Task: estimate the GGA-PBE result for FeMnAs (P4<sub>2</sub>/nmc) (keeping the LiMnAs lattice).
Answer: magnetic moment per atom 0.96 Bohr magnetons per atom

Task: estimate the LDA result for MnFeAlAs (P2<sub>1</sub>) (uniaxial strain ε = +2% along [100]).
Answer: magnetic moment per atom 0.73 Bohr magnetons per atom

Task: estimate the GGA-PBE result for La<sub>2</sub>FeAlO<sub>6</sub> (P4/mmm) (at a pressure of 3 GPa) (remark: doubtful).
Answer: magnetic moment per atom 0.23 Bohr magnetons per atom

Q: What does LDA give for MnFeSe<sub>2</sub> (P-4m2)?
A: The magnetic moment per atom is 0.40 Bohr magnetons per atom.

Task: estimate the PBE+U result for Co2Ru2O7 (Fd-3m).
Answer: magnetic moment per atom 0.29 Bohr magnetons per atom

Q: What does GGA-PBE give for TiCrO3 (R32) (+1% biaxial strain in the (0001) plane)?
A: The magnetic moment per atom is 0.40 Bohr magnetons per atom.

Task: estimate the r²SCAN result for Cs<sub>2</sub>LiMoF<sub>6</sub> (Fm-3m).
Answer: magnetic moment per atom 0.30 Bohr magnetons per atom

Task: estimate the GGA-PBEsol result for Co3Cu4Al (P3m1).
Answer: magnetic moment per atom 0.60 Bohr magnetons per atom

Q: What does r²SCAN give for V<sub>2</sub>WO<sub>8</sub> (Cm)?
A: The magnetic moment per atom is 0.00 Bohr magnetons per atom.

Q: What does PBE+D3(BJ) give for VSn<sub>2</sub>S<sub>3</sub>Se<sub>3</sub> (P3m1) (uniaxial strain ε = -2.4% along [1-100])?
A: The magnetic moment per atom is 0.12 Bohr magnetons per atom.

Q: What does WC give for TiPtTe<sub>4</sub> (P2/m) (at a pressure of 6 GPa)?
A: The magnetic moment per atom is 0.00 Bohr magnetons per atom.

Q: What does SCAN give for CrAl<sub>3</sub>O<sub>6</sub> (R3) (at a pressure of 6 GPa)?
A: The magnetic moment per atom is 0.30 Bohr magnetons per atom.

Task: estimate the r²SCAN result for ZrFe<sub>6</sub>Ge<sub>6</sub> (P6/mmm).
Answer: magnetic moment per atom 1.11 Bohr magnetons per atom

In experiments on CoPt (P4/mmm), the net moment is 1.2 μB/atom.
Task: estimate the WC result for L10 CoPt (P4/mmm).
Answer: magnetic moment per atom 1.10 Bohr magnetons per atom

Task: estimate the GGA-PBEsol result for MnFeCo<sub>6</sub> (P4/mmm) (remark: doubtful).
Answer: magnetic moment per atom 0.92 Bohr magnetons per atom

Q: What does revPBE give for HfMoWTiO<sub>8</sub> (Pmmm) (ε<sub>biax</sub> = +2% in the (100) plane)?
A: The magnetic moment per atom is 0.19 Bohr magnetons per atom.

Task: estimate the GGA-PBE result for Co<sub>3</sub>Tl<sub>4</sub>In<sub>3</sub> (Im-3m).
Answer: magnetic moment per atom 0.31 Bohr magnetons per atom

Task: estimate the LDA result for Co<sub>7</sub>Ge<sub>4</sub> (P-6m2).
Answer: magnetic moment per atom 0.15 Bohr magnetons per atom

Q: What does RPBE give for Ge<sub>2</sub>V<sub>2</sub>Te<sub>5</sub> (P-3m1)?
A: The magnetic moment per atom is 0.46 Bohr magnetons per atom.

Task: estimate the GGA-PBEsol result for Ba<sub>2</sub>CoSi<sub>2</sub>O<sub>7</sub> (P-42<sub>1</sub>m) (shear strain of +4.5% between the [110] and [001] directions).
Answer: magnetic moment per atom 0.25 Bohr magnetons per atom

Task: estimate the GGA-PBE result for Y<sub>4</sub>FeGa<sub>12</sub> (Im-3m).
Answer: magnetic moment per atom 0.08 Bohr magnetons per atom

Task: estimate the LDA result for cadmium chromite (CdCr<sub>2</sub>O<sub>4</sub>) (Fd-3m) (keeping the CoCr<sub>2</sub>O<sub>4</sub> lattice).
Answer: magnetic moment per atom 0.86 Bohr magnetons per atom

Q: What does GGA-PBE give for MnO (I-4m2)?
A: The magnetic moment per atom is 0.00 Bohr magnetons per atom.

Task: estimate the revPBE result for CaFe<sub>2</sub>S<sub>4</sub> (I4<sub>1</sub>/amd) (at a pressure of 6 GPa).
Answer: magnetic moment per atom 0.00 Bohr magnetons per atom

Task: estimate the GGA-PBE result for Co<sub>6</sub>B<sub>2</sub>Sn<sub>5</sub> (P-62m).
Answer: magnetic moment per atom 0.00 Bohr magnetons per atom

Q: What does GGA-PBE give for Mn<sub>2</sub>FePd<sub>3</sub> (Cmmm)?
A: The magnetic moment per atom is 1.78 Bohr magnetons per atom.

Experimentally, Fe0.25Pt0.75 (alloy, Fm-3m) has a saturation moment per atom of 0.94 μB (4.2 K, magnetization).
Task: estimate the LDA result for isoferroplatinum (FePt<sub>3</sub>) (remark: not the ground state).
Answer: magnetic moment per atom 1.04 Bohr magnetons per atom

Task: estimate the LDA (VWN) result for KTiH<sub>3</sub> (Pm-3m) (remark: not the ground state).
Answer: magnetic moment per atom 0.00 Bohr magnetons per atom

Q: What does GGA-PBEsol give for FeCoO<sub>2</sub> (P3m1) (uniaxial strain ε = -0.75% along [0001])?
A: The magnetic moment per atom is 1.74 Bohr magnetons per atom.

Task: estimate the r²SCAN result for MnVSi<sub>2</sub> (P2<sub>1</sub>).
Answer: magnetic moment per atom 0.49 Bohr magnetons per atom

Task: estimate the GGA-PBEsol result for SrMoN<sub>2</sub> (P4/nmm) (at a pressure of 20 GPa).
Answer: magnetic moment per atom 0.16 Bohr magnetons per atom

Q: What does AM05 give for LuFe<sub>6</sub>Ge<sub>3</sub>Si<sub>3</sub> (P-6m2) (spins antiparallel between neighbouring (0001) planes)?
A: The magnetic moment per atom is 0.00 Bohr magnetons per atom.